Formula, Symmetry, Case, Theory, Atomic volume [Å^3/atom], experiment
Mg5Cd3S8, P-4, -0.5% uniaxial strain along [100], WC, 23.7, -
ZrW2, Fd-3m, -2.4% biaxial strain in the (001) plane, MACE-MPA-0 (machine-learned potential), 18.4, unstrained ZrW2 (Fd-3m): volume = 18.36 Å³/atom (diffraction)
Ga7AlP2As6, R3, -1.2% biaxial strain in the (0001) plane, DFT-PBEsol, 19.8, -
GeSn4C5, R3m, -, optB88-vdW, 16.6, -
GaB2As3, Imm2, +0.5% biaxial strain in the (001) plane, DFT-PBE, 16.9, -
CdMnS2, Cm, -1.2% uniaxial strain along [100], DFT-PBE, 23.5, -
wurtzite MgTe, P6_3mc, +2% biaxial strain in the (11-20) plane, DFT-PBE, 35.2, unstrained MgTe (P63mc): volume = 33.00 Å³/atom (diffraction)
Hg8S4Te3Se, P3m1, -, Stillinger-Weber (force field), 28.4, -